Computed values

SrPbCdO2Cl2 [Cm] by r2SCAN → lattice constant a 12.24 Å, lattice constant b 3.887 Å, lattice constant c 7.506 Å, density 5.592 g/cm³, mean distance to the nearest neighbour 2.388 Å, β of the conventional cell 122.0 °
Ti3InN [Pm-3m] by r2SCAN → lattice constant a 4.181 Å, density 6.190 g/cm³, mean distance to the nearest neighbour 2.264 Å, shortest distance from N to its first shell of neighbours 2.090 Å, longest distance from N to its first shell of neighbours 2.090 Å; vs experiment: a = 4.19 Å (powder), density 6.15 g/cm³ (cubic, X-ray density)